Calculated properties

Calculations on YBiCu2O2S2 (No. 99) with r²SCAN yield a gap slope with pressure of 56.4 meV/GPa, a calculated gap slope with log volume of -5.34 eV, a calculated least direct gap slope with log volume of -6.37 eV and a hydrostatic bulk modulus of 94.6 GPa.
With r²SCAN, we obtain for YScSi2O7 (No. 5) a gap slope with pressure of 40.5 meV/GPa, a calculated gap slope with log volume of -6.06 eV and a hydrostatic bulk modulus of 150 GPa.
Calculations on CuVS3 (No. 62) with r²SCAN yield a gap slope with pressure of 12.5 meV/GPa, a calculated gap slope with log volume of -0.61 eV, a calculated least direct gap slope with log volume of 1.56 eV and a hydrostatic bulk modulus of 48.6 GPa.
With r²SCAN, we obtain for LaNb3O9 (C2) a gap slope with pressure of -42.8 meV/GPa, a calculated gap slope with log volume of 6.80 eV and a hydrostatic bulk modulus of 159 GPa.
Calculations on CaMnGe2O6 (C2/c) with r²SCAN+U yield a gap slope with pressure of -32.9 meV/GPa, a calculated gap slope with log volume of 3.18 eV, a calculated least direct gap slope with log volume of 1.83 eV, a log moment slope with log volume of 0.07 and a hydrostatic bulk modulus of 96.7 GPa.
With r²SCAN, we obtain for Al2CrS4 (I-4) a gap slope with pressure of -26.4 meV/GPa, a calculated gap slope with log volume of 1.13 eV, a calculated least direct gap slope with log volume of 1.18 eV, a log moment slope with log volume of 0.09 and a hydrostatic bulk modulus of 42.9 GPa.
Calculations on BaCu2Te2Se6 (No. 2) with r²SCAN+rVV10 yield a gap slope with pressure of -103 meV/GPa, a calculated gap slope with log volume of 2.25 eV, a calculated least direct gap slope with log volume of 1.47 eV and a hydrostatic bulk modulus of 21.7 GPa.
Calculations on MnRe2O8 (C2/m) with r²SCAN+U+rVV10 yield a gap slope with pressure of -155 meV/GPa, a calculated gap slope with log volume of 2.50 eV, a calculated least direct gap slope with log volume of 2.50 eV, a log moment slope with log volume of 0.00 and a hydrostatic bulk modulus of 16.1 GPa.
Calculations on LaMnSe3 (No. 14) with r²SCAN+rVV10 yield a gap slope with pressure of -33.1 meV/GPa, a calculated gap slope with log volume of 1.45 eV, a calculated least direct gap slope with log volume of 1.47 eV, a log moment slope with log volume of 0.27 and a hydrostatic bulk modulus of 43.8 GPa.
Calculations on C6H10Ag2I2N2S2 (No. 2) with r²SCAN+rVV10 yield a gap slope with pressure of -74.9 meV/GPa, a calculated gap slope with log volume of 1.08 eV, a calculated least direct gap slope with log volume of 0.82 eV and a hydrostatic bulk modulus of 14.4 GPa.
Calculations on TlTaS3 (Pnma) with r²SCAN yield a gap slope with pressure of -138 meV/GPa, a calculated gap slope with log volume of 4.40 eV, a calculated least direct gap slope with log volume of 4.28 eV and a hydrostatic bulk modulus of 31.9 GPa.
With r²SCAN, we obtain for Cu3Ga3SiSe8 (No. 81) a gap slope with pressure of 87.4 meV/GPa, a calculated gap slope with log volume of -5.07 eV, a calculated least direct gap slope with log volume of -5.07 eV and a hydrostatic bulk modulus of 57.9 GPa.
With r²SCAN+rVV10, we obtain for C3H6S4 (No. 14) a gap slope with pressure of -116 meV/GPa, a calculated gap slope with log volume of 1.66 eV, a calculated least direct gap slope with log volume of 1.55 eV and a hydrostatic bulk modulus of 14.3 GPa.
Calculations on Li4Ba3As4 (No. 71) with r²SCAN yield a gap slope with pressure of -22.5 meV/GPa, a calculated gap slope with log volume of 0.86 eV, a calculated least direct gap slope with log volume of 0.83 eV and a hydrostatic bulk modulus of 38.4 GPa.
Calculations on Ba2Nb2TeO10 (No. 61) with r²SCAN yield a gap slope with pressure of 27.9 meV/GPa, a calculated gap slope with log volume of -2.25 eV, a calculated least direct gap slope with log volume of -2.77 eV and a hydrostatic bulk modulus of 80.8 GPa.
Calculations on alpha-NiS (No. 194) with r²SCAN yield a gap slope with pressure of -20.7 meV/GPa, a calculated gap slope with log volume of 2.33 eV, a calculated least direct gap slope with log volume of 1.83 eV, a log moment slope with log volume of 0.84 and a hydrostatic bulk modulus of 113 GPa. As measured, it has a bulk modulus of 156 GPa (NiAs type, isothermal, powder XRD).
Calculations on MnCr3(PO4)6 (No. 1) with r²SCAN+U yield a gap slope with pressure of 26.1 meV/GPa, a calculated gap slope with log volume of -1.72 eV, a calculated least direct gap slope with log volume of -1.77 eV, a log moment slope with log volume of 0.73 and a hydrostatic bulk modulus of 65.8 GPa.
With r²SCAN, we obtain for CaSiN2 (No. 122) a gap slope with pressure of 18.1 meV/GPa, a calculated gap slope with log volume of -2.49 eV and a hydrostatic bulk modulus of 138 GPa.
With r²SCAN, we obtain for α-CaF2 a gap slope with pressure of 67.0 meV/GPa, a calculated gap slope with log volume of -6.01 eV, a calculated least direct gap slope with log volume of -6.18 eV and a hydrostatic bulk modulus of 89.6 GPa. When it is measured, the bulk modulus is 86 GPa (fluorite, equation of state).
Calculations on Rb4Fe2S5 (No. 2) with r²SCAN+rVV10 yield a gap slope with pressure of -42.8 meV/GPa, a calculated gap slope with log volume of 0.81 eV, a calculated least direct gap slope with log volume of 0.83 eV, a log moment slope with log volume of 0.12 and a hydrostatic bulk modulus of 18.9 GPa.
Calculations on Nb3Br8 (P-3m1) with r²SCAN+rVV10 yield a gap slope with pressure of -17.6 meV/GPa, a calculated gap slope with log volume of 0.47 eV, a calculated least direct gap slope with log volume of 0.31 eV, a log moment slope with log volume of 0.21 and a hydrostatic bulk modulus of 26.9 GPa.
Calculations on SrZr4N6 (No. 63) with r²SCAN yield a gap slope with pressure of -13.7 meV/GPa, a calculated gap slope with log volume of 2.51 eV, a calculated least direct gap slope with log volume of 2.51 eV and a hydrostatic bulk modulus of 184 GPa.
Calculations on La4As2O3S6 (No. 45) with r²SCAN yield a gap slope with pressure of -23.9 meV/GPa, a calculated gap slope with log volume of 1.09 eV, a calculated least direct gap slope with log volume of 1.03 eV and a hydrostatic bulk modulus of 45.6 GPa.
With r²SCAN, we obtain for CeHo3S6 (No. 11) (remark: 4f levels left out; 4f moments left out) a gap slope with pressure of -65.9 meV/GPa, a calculated gap slope with log volume of 5.05 eV, a calculated least direct gap slope with log volume of 5.43 eV, a log moment slope with log volume of 0.13 and a hydrostatic bulk modulus of 76.6 GPa.
With r²SCAN, we obtain for Li2RuF6 (No. 136) a gap slope with pressure of -4.9 meV/GPa, a calculated gap slope with log volume of 0.28 eV, a calculated least direct gap slope with log volume of 0.13 eV, a log moment slope with log volume of 0.03 and a hydrostatic bulk modulus of 56.3 GPa.
Calculations on C20H22CdN8O6 (No. 2) with r²SCAN+rVV10 yield a gap slope with pressure of 34.1 meV/GPa, a calculated gap slope with log volume of -0.44 eV, a calculated least direct gap slope with log volume of 0.27 eV and a hydrostatic bulk modulus of 12.9 GPa.
Calculations on ordered W0.5Mo0.5Te1.5Se0.5 (No. 156) with r²SCAN+rVV10 yield a gap slope with pressure of 38.3 meV/GPa, a calculated gap slope with log volume of -1.35 eV, a calculated least direct gap slope with log volume of -1.35 eV and a hydrostatic bulk modulus of 35.2 GPa.
Calculations on CuSn(NH3)2(OH)6 (P-1) with r²SCAN+rVV10 yield a gap slope with pressure of 0.6 meV/GPa, a calculated gap slope with log volume of -0.02 eV, a calculated least direct gap slope with log volume of -0.28 eV, a log moment slope with log volume of 0.10 and a hydrostatic bulk modulus of 40.8 GPa.
With r²SCAN, we obtain for wolframite-type MgWO4 (No. 13) a gap slope with pressure of 6.6 meV/GPa, a calculated gap slope with log volume of -0.98 eV, a calculated least direct gap slope with log volume of -1.23 eV and a hydrostatic bulk modulus of 149 GPa. In experiments on it, the pressure slope of the gap is 13 meV/GPa (wolframite, single crystal, direct gap, approximate slope, up to 10 GPa, optical absorption) and the bulk modulus is 144 GPa (single crystal, high-pressure single-crystal diffraction of Macavei and Schulz).
With r²SCAN, we obtain for Sr2GaRuO6 (No. 225) a gap slope with pressure of -7.1 meV/GPa, a calculated gap slope with log volume of 1.28 eV, a calculated least direct gap slope with log volume of 0.75 eV, a log moment slope with log volume of 0.16 and a hydrostatic bulk modulus of 179 GPa.
Calculations on Cu2ZrTeS2 (No. 12) with r²SCAN yield a gap slope with pressure of -200 meV/GPa, a calculated gap slope with log volume of 5.55 eV, a calculated least direct gap slope with log volume of 2.86 eV and a hydrostatic bulk modulus of 27.7 GPa.
Calculations on ZnFe(CO3)2 (No. 2) with r²SCAN+U yield a gap slope with pressure of -16.3 meV/GPa, a calculated gap slope with log volume of 2.03 eV, a calculated least direct gap slope with log volume of 1.78 eV, a log moment slope with log volume of 0.02 and a hydrostatic bulk modulus of 124 GPa.